Calculated properties

Ni2SSe (space group P3m1, No. 156) by rSCAN => ΔHf -0.31 eV/atom
cubic SrRuO3 (space group Pm-3m) by DFT (PBEsol) => near-Fermi-level density of states (DOS, window half-width ≈ 0.2 eV) 0.593 states/eV per atom, spin polarization P close to the Fermi level 8.35 %, largest on-site spin moment 0.983 μ_B, energy relative to the Pnma phase 20.78 meV per atom; vs measured: SrRuO3 (Pnma): ordered moment = 1.4 μB (for Ru, neutron powder diffraction)
TiPtSi (space group F-43m, No. 216) by DFT (PBEsol) => volumetric mass density 9.014 g/cm^3, average nearest-neighbour interatomic distance 2.531 Å, unit-cell edge length a 5.845 Å, average distance from the Ti site to its 4 nearest neighbors 2.531 Å
Si8C5Ge3 (space group Cm), -1.2% uniaxial strain along [001] by DFT (PBEsol) => volume per atom 13.5 A^3/atom